Within PBE, the (110) surface of tetragonal Al2CuRu in P4/mmm, tetragonal (4.3 Å thick film) is found to have a vacuum work function of 4.69 eV.
Within PBEsol, a (010) film of ordered BaGe0.5Si0.5 (roughly 8 angstroms thick, using the ordered phase's crystallographic axes, outermost silicon atoms replaced by arsenic) is found to have a mean NN distance of 2.960 angstrom, a geometric thickness (center to center of the outermost atoms) of 4.949 angstrom and a dNN between a substituted site and the rest of the film of 2.569 angstrom.
The (11-20) surface of Ge5Si2C3 in R3m (5.2 Å film) was studied in PBE, where its computed band-gap energy equals 0.00 eV.
Within r2SCAN+rVV10, the (110) surface of orthorhombic NiIrGeSi in Pmm2, orthorhombic (6.8 Å thick film) is found to have a vacuum work function of 4.79 eV.
Within PBEsol, orthorhombic NiTiGe2 in Pmn21, orthorhombic is found to have a cell parameter a of 3.872 angstrom, a b lattice parameter of 5.763 angstrom, a unit cell dimension c of 5.131 angstrom, a volumetric mass density of 7.303 g cm⁻³, a mean NN distance of 2.443 angstrom and a smallest interatomic separation of 2.402 angstrom.
Within PBE+D3(BJ), trigonal ordered NbSe1.5Te0.5 in P3m1, trigonal is found to have a heat of formation of -0.75 eV/atom.
Within PBEsol, the (100) surface of orthorhombic In2NAs in Pmn21, orthorhombic (3.9 Å thick film) is found to have a VBM depth below vacuum of 5.02 eV.
Within LDA, a sheet of copper iodide-V (number of layers: 2) is found to have a computed band-gap energy of 2.19 eV. As measured, bulk CuI (F-43m) has a band gap of 2.95 eV (298 K).
The (110) surface of orthorhombic CuAuPtCo in Pmm2, orthorhombic (6.7 Å thick film) was studied in PBE (remark: doubtful), where its electronic DOS in a window of about ±0.2 eV centered on the Fermi energy equals 0.998 states/eV per atom and its spin polarization near the Fermi level equals -56.28 %.
Within PBEsol, the (001) surface of AlMoB MAB phase in Cmcm, orthorhombic (9.3 Å thick film) is found to have an electronic DOS in a window of about ±0.2 eV centered on the Fermi energy of 0.439 states/eV per atom.
tetragonal MgNa4Te2BrCl in I4mm, tetragonal was studied in PET-MAD-S 1.6 (machine-learned potential) (remark: doubtful: the cell and its end members may not have kept one structure), where its excess enthalpy over a mechanical mixture of I4/mmm Na4MgTe2Cl2 and I4/mmm Na4MgTe2Br2 equals -1.361 meV/atom.
Within rev-vdW-DF2, W2S3Se in Pm is found to have a computed band-gap energy of 0.87 eV.
Within r2SCAN, neutral antisite rhodium on the copper sublattice (RhCu) in tetragonal Rh2CuSe4 in I41/amd, tetragonal (28-atom supercell) is found to have a mean outward relaxation of the nearest neighbours around the defect of -0.006 angstrom and a largest atomic shift in the host crystal of 0.021 angstrom.
A neutral vacant oxygen site (VO) (next to 1 Ta and 2 W) in orthorhombic WTaO4 in Cmmm, orthorhombic (24-atom supercell) was studied in PBEsol, where its electronic DOS in a window of about ±0.4 eV centered on the Fermi energy equals 0.333 states/eV per atom.
Ge substituting for In in Zr2InC MAX phase in P63/mmc (1 in 8) was studied in r2SCAN, where its electronic DOS in a window of about ±0.4 eV centered on the Fermi energy equals 0.287 states/eV per atom.
Within r2SCAN+D3(BJ), neutral krypton in an interstitial position (Kr_i) in trigonal ordered Sn0.75Ge0.25SSe in P-3m1, trigonal (36-atom supercell) (remark: doubtful: a label or description may not fit the structure that was computed) is found to have a largest atomic shift in the host crystal of 0.817 angstrom.
Neutral antisite sulfur on the tungsten sublattice (SW) in a sheet of tungsten disulfide (36-atom supercell, W-rich conditions) was studied in PET-OMat-S (machine-learned potential), where its defect formation enthalpy ΔHf equals 7.05 eV.
The (110) surface of tetragonal silver thiogallate (6.0 Å thick film) was studied in HSE06@PBE, where its computed band-gap energy equals 2.84 eV. Experimentally, bulk AgGaS2 (I-42d) has a band gap of 2.7 eV (77 K, photoluminescence excitation).
CrMo5Si2 in P-4m2 was studied in PBE, where its heat of formation equals -0.29 eV/atom.
Substitutional nitrogen on the sulfur site (NS) in trigonal HfSSe in P3m1, trigonal (1 in every 9 substituted) was studied in PBE+D3(BJ), where its cell parameter a equals 3.624 angstrom, its unit cell dimension c equals 5.935 angstrom, its average of the 3 shortest interatomic distances from the doping site equals 2.044 angstrom and its lattice volume change on a per-atom basis equals -1.671 %.
CuSnP2 in I-42d was studied in LDA, where its computed band-gap energy equals 0.00 eV.
Within PBE, rock-salt potassium hydride is found to have a speed of sound (longitudinal, polycrystalline) of 4.449 km s⁻¹, a polycrystalline shear wave velocity of 2.731 km s⁻¹ and a Debye temperature derived from elastic moduli of 316.9 K.
Within r2SCAN, a neutral N vacancy (site 3 of 8) in GeSi5N8 in Pm (28-atom cell) is found to have a mean outward relaxation of the nearest neighbours around the defect of -0.071 angstrom and a largest atomic shift in the host crystal of 0.137 angstrom.
Within vdW-DF-C09, a sheet of monoclinic MoSnO5 in P21/m, monoclinic (number of layers: 2) is found to have an EA of 5.96 eV.